Simulation summary

r²SCAN gives hexagonal ScNb3Zr2 in P-62m (in the unit cell of ScHf3Zr2) a mean nearest-neighbor separation of 3.134 Å and an average nearest-neighbor distance at the 12-coordinate Nb site of 3.192 Å.
DFT-LDA gives Ni2CuSn in I4/mmm (+2% biaxial strain in the (001) plane) an atomic volume of 12.5 Å³/atom. As measured, unstrained Ni2CuSn (Fm-3m) has a volume of 13.05 Å³/atom (diffraction).
MACE-MPA-0+D3(BJ) (machine-learned potential) gives tetradymite-type Sb2SeTe2 in R-3m (at 4 GPa) an atomic volume of 27.4 Å³/atom. In the lab, Sb2SeTe2 (R-3m) at ambient pressure shows a volume of 30.32 Å³/atom (302 K, diffraction).
r²SCAN gives trigonal PbAg2Se2 in P-3m1 a mass density of 7.829 g/cc, a mean nearest-neighbor separation of 2.809 Å, an a of 4.401 Å, a cell parameter along the c axis of 7.346 Å and an average nearest-neighbor distance at the 6-coordinate Pb site of 3.085 Å.
r²SCAN gives tetragonal ordered Li0.5Na0.5AlS2 in I-4 an atomic volume of 21.4 Å³/atom.
GGA-PBEsol predicts that Sc4AgAl3 in Pmmm (remark: without LO-TO splitting) has a maximum zone-center phonon frequency (no LO-TO splitting) of 332 cm^-1.
r2SCAN+D3(BJ)-ATM gives monoclinic Ba2V3O9 in P2_1 (uniaxial strain ε = +1.5% along [001]) a magnetization M of 0.07 μB per atom.
HSE predicts that monoclinic ordered Mg0.25Cd0.25Zn0.5S in Cm has a formation energy from the elements of -1.06 eV/atom.